When SnCdBr6 (R3) is calculated with PBE+D3(BJ), the elastic constant C33 is 18.97 GPa, the elastic constant C44 is 4.58 GPa and the Poisson's ratio (Hill average) is 0.275. We ran r2SCAN on Zr2HfN3 (C2/m) (under uniaxial strain of -1% in the [001] direction) and found that its density of states within about 0.4 eV of the Fermi level is 0.312 states/eV per atom, its energy relative to the unstrained cell is 1.376 meV/atom and its uniaxial stress, positive in tension is -3.660 GPa. When GaIn3P4 (P-43m) ((001) in-plane biaxial strain of -3%) is calculated with GLLB-SC (remark: doubtful), the mean electron effective mass is 0.11 m_e. When Mg3Se2S (Cmc2_1) is calculated with HSE06@PBE, the theoretical smallest direct gap is 3.802 eV. We ran PBEsol on TiIrSi2 (P21/m) (+0.75% uniaxial strain along [001]) and found that its lattice constant a is 4.636 Å, its lattice constant b is 3.979 Å, its lattice constant c is 6.151 Å, its density is 8.794 g/cm³, its mean distance to the nearest neighbour is 2.427 Å and its shortest distance from Ti to its first shell of neighbours is 2.431 Å. When Ag2MgHgAs2S6 (P1) (-1.5% uniaxial strain along [100]) is calculated with r2SCAN (remark: doubtful), the hole mass (harmonic mean over directions) is 1.097 m_e. We ran LDA on CdCs3Br5 (I4/mcm) and found that its formation energy is -1.82 eV/atom. We ran PBEsol on TiWRh2 (P4/mmm) (+1.6% biaxial strain in the (001) plane) and found that its theoretical band gap is 0.00 eV. When SbTaC2 (P3m1) is calculated with r²SCAN+rVV10 (remark: doubtful: it includes the strain energy of another functional's geometry), the formation energy is 0.52 eV/atom. When rock-salt ScS (Fm-3m) is calculated with WC, the density of states within about 0.2 eV of the Fermi level is 0.544 states/eV per atom and the mean Fermi velocity is 7.153 10⁵ m/s. We ran optB88-vdW on TiZrPbSnO6 (Imm2) and found that its hole mass (harmonic mean over directions) is 0.604 m_e. We ran LDA on Sn5MgO6 (P4mm) and found that its hole mass (harmonic mean over directions) is 1.389 m_e. We ran EDIP (force field) on R8 silicon (remark: doubtful: it relaxed to a cell whose proportions differ from the given one's by over 8%; without LO-TO splitting) and found that its highest zone-center phonon frequency is 588 cm-1. Experiment gives Si (diamond cubic, Fd-3m) a highest zone-centre phonon of 520 cm⁻¹ (single crystal, micro-Raman). We ran SevenNet-0 (machine-learned potential) on Co3NiPt (P3m1) and found that its shear modulus (Hill average) is 29.28 GPa, its Young's modulus (Hill average) is 83.33 GPa, its elastic constant C11 is 224.5 GPa, its elastic constant C12 is 174.8 GPa, its elastic constant C13 is 118.2 GPa and its elastic constant C33 is 360.0 GPa. When cobalt tetraphosphide (Immm) (3 GPa) is calculated with SCAN, the density of states within about 0.2 eV of the Fermi level is 0.456 states/eV per atom. We ran vdW-DF-C09 on CdLa2Ba2O6 (I4/mmm) (lattice fixed to that of Ba2La2MnO6) (remark: doubtful) and found that its density of states within about 0.4 eV of the Fermi level is 0.093 states/eV per atom. We ran PBEsol on Cd4Mg2S3Se3 (P3m1) (2 GPa) and found that its theoretical smallest direct gap is 1.045 eV. When Al5C3N (P63/mmc) (+2% uniaxial strain along [0001]) is calculated with MS2, the mean electron effective mass is 0.35 m_e. We ran PBE on SrAg2 (Imma) (+3% biaxial strain in the (001) plane) and found that its density of states within about 0.2 eV of the Fermi level is 0.395 states/eV per atom and its mean in-plane stress, positive in tension is 1.464 GPa. When SnSe2 (Fd-3m) is calculated with LDA, the density is 6.007 g/cm³, the mean distance to the nearest neighbour is 2.694 Å, the lattice constant a is 10.70 Å and the mean distance from the Se site to its 3 nearest neighbours is 2.694 Å. Measurements on SnSe2 (trigonal, P-3m1) find a density of 6.01 g/cm³. When Y2Ca2CAs2 (P-6m2) is calculated with PBEsol, the lattice constant a is 4.159 Å, the lattice constant c is 11.76 Å, the density is 3.956 g/cm³ and the mean distance to the nearest neighbour is 2.659 Å. When Al3Ag5 (C2) is calculated with EAM (force field), the volume is 16.7 Å³/atom. When Mo4SeTe7 (Pm) is calculated with PBE0@PBE, the theoretical smallest direct gap is 1.788 eV. We ran LDA on WTeO6 (P4mm) and found that its formation energy is -1.80 eV/atom. When Zn2CdMg3S6 (P3m1) is calculated with revPBE (remark: doubtful: it includes the strain energy of another functional's geometry), the formation energy is -1.04 eV/atom. We ran revPBE on rock-salt TiN (Fm-3m) and found that its volume is 9.7 Å³/atom. When TiN (Fm-3m) is measured, the volume is 9.51 Å³/atom (diffraction). We ran PBEsol on Fe4O5 (Cmcm) (remark: not the ground state; doubtful: the average over energy may be far from the value at the Fermi level itself, and can even change the other way) and found that its density of states within about 0.4 eV of the Fermi level is 0.732 states/eV per atom and its spin polarisation near the Fermi level is -51.61 %. When Pt2Co3Fe3 (Pmmm) is calculated with PBEsol, the density of states within about 0.2 eV of the Fermi level is 0.982 states/eV per atom, the spin polarisation near the Fermi level is -56.04 % and the largest spin moment on one atom is 2.789 μB. When NbVO4 (Cmmm) ((001) in-plane biaxial strain of +1.2%) is calculated with PBEsol, the net magnetic moment is 0.30 μB/atom. We ran SevenNet-l3i5 (machine-learned potential) on ScInN2 (C2/m) (remark: without LO-TO splitting) and found that its highest zone-center phonon frequency is 559 cm-1. When AlGa2InP4 (Pm) is calculated with MACE-MPA-0 (machine-learned potential), the volume is 22.3 Å³/atom. When ScPb2BiO6 (Fm-3m) (on the lattice of ScPb2TaO6) is calculated with HSEsol (remark: doubtful: the step to a band edge, which was taken from another method's bands, may not hold here), the theoretical smallest direct gap is 3.923 eV.